First-principles data

crystal; symmetry; system; method; remark; result; experiment
cubic TiRh7; Fm-3m; (001) in-plane biaxial strain of +3%; GFN1-xTB (tight binding); -; V/N 14.6 Å³ per atom; -
tetragonal CaCuNiP2; I-4m2; -; PBEsol; without LO-TO splitting; highest Γ-point phonon frequency 408 cm-1; -
wolframite-type MgMoO4; P2/c; at 4 GPa; DD-RSH-CAM; -; calculated bandgap energy 5.11 eV; MgMoO4 (C2/m): optical gap = 4.97 eV (the energy at which the edge's Urbach tails converge, from 100 to 500 K, by optical absorption, on a single crystal)
rhombohedral K2ZnGeCl6; R3; -; PET-OMAD-S (machine-learned potential); -; formation energy from the elements -1.38 eV atom⁻¹; -
Ba2Zn3Sn; Pmm2; -; PBEsol; -; "electronic DOS in a window of about ±0.2 eV centered on the Fermi energy 0.698 states/eV per atom; Hill-averaged shear modulus GH 17.55 GPa; Hill Young's modulus EH 45.33 GPa; directionally averaged bare plasma frequency 2.931 eV; product of resistivity and electron mean free path, averaged over directions 26.75 10⁻¹⁶ Ω m²; ν (Hill average) 0.292"; -
hexagonal TaAs2 (tantalum diarsenide); P6222; pressurized to 10 GPa; r²SCAN; -; electronic DOS in a window of about ±0.2 eV centered on the Fermi energy 0.466 states/eV per atom; -
scheelite-type CaMoO4; I41/a; -; PBEsol; without LO-TO splitting; highest Γ-point phonon frequency 879 cm-1; highest zone-centre phonon = 877 cm⁻¹ (Raman spectroscopy)
cubic NiSnP; F-43m; -; LDA; -; V/N 16.4 Å³ per atom; -
V3Mo3Ge2Si; P-62m; -; r²SCAN; -; resistivity ρ at 300 K 120.7 uOhm cm; -
rhombohedral Bi2Se3 (dibismuth triselenide); R-3c; -; PBEsol; doubtful; ε(0) 69.9; Bi2Se3 (rhombohedral tetradymite, R-3m): static permittivity = 113 (in the basal plane)
cadmium silicon diphosphide chalcopyrite; -; +1.2% [110] uniaxial strain; r²SCAN; -; V/N 21.3 Å³ per atom; -
monoclinic InAsS; P21/m; uniaxial ε_[100] = +2.4%, ε⊥ = 0; HSE06; -; calculated bandgap energy 0.00 eV; -